Sr2InTaO6 (Fm-3m): theory against experiment

Volume: calculated: MACE-MPA-0 (machine-learned potential) 14.12 Å³/atom; rev-vdW-DF2 13.87 Å³/atom; PET-OMat-S (machine-learned potential) 14.08 Å³/atom; AM05 13.67 Å³/atom; SevenNet-0 (machine-learned potential) 14.09 Å³/atom; HSE 13.61 Å³/atom; DFT-LDA 13.18 Å³/atom; GGA-PBE 14.04 Å³/atom; GGA-PBEsol 13.56 Å³/atom; PET-OMAD-S (machine-learned potential) 13.58 Å³/atom; r²SCAN 13.65 Å³/atom; SevenNet-0+D3(BJ) (machine-learned potential) 13.85 Å³/atom; SCAN 13.61 Å³/atom | lab: 13.84 Å³/atom (diffraction)
Lattice constant a: calculated: r²SCAN 8.188 Å; GGA-PBEsol 8.149 Å; HSE 8.166 Å; GGA-PBE 8.252 Å | lab: 8.212 Å (diffraction)